Computed values

AM05 gives AlN (space group Fm-3m) an atomic volume of 8 A^3/atom. In the lab, AlN (P63mc) shows a volume of 10.43 Å³/atom (diffraction).

OFR2 gives HfZr₃W₄N₄ (space group I4mm) an electronic density of states near the Fermi level (within about 0.4 eV) of 0.426 states/eV per atom.

r2SCAN meta-GGA gives MgLa₂SnO₆ (space group R3̄) a lowest optical phonon frequency at Γ (imaginary shown as negative) of -29.37 1/cm, an orientationally averaged electronic relative permittivity ε_r,∞ of 4.280, a polarization-averaged long-wavelength refractive index of 2.069 and an optical birefringence (extraordinary minus ordinary) of -0.076.

r2SCAN+D4 gives BeCd₄Se₅ (space group R3m) a calculated smallest direct gap of 1.270 eV.

HSE06 hybrid DFT predicts that Cd₃Zn₃S₂Te₄ (space group P3m1) (+3.38% shear strain between [1-100] and [0001]) has a lowest optical phonon frequency at Γ (imaginary shown as negative) of 21.62 1/cm.

DFT (PBEsol) predicts that Ta₃Cr₂ (space group I4/mmm) has a bulk elastic modulus of 228 GPa.

TM predicts that SrAg₄ (space group I4/mmm) (remark: doubtful: it includes the strain energy of another functional's geometry) has a ΔH_f of 0.0 eV per atom.

HSE06+D3(BJ) gives BiSCl (space group P3m1) an atomic volume of 27 A^3/atom. In experiments on BiSCl (Pnma), the volume is 25.33 Å³/atom (diffraction).